Cu2CdSnSe4 (C2) | PET-OMAD-S (machine-learned potential) | average volume per atom 24.0 Å³/atom; vs expt.: Cu2CdSnSe4 (I-42m): volume 24.26 Å³/atom (diffraction)
BiSF (#186) | GLLB-SC | average electron effective mass 0.63 m₀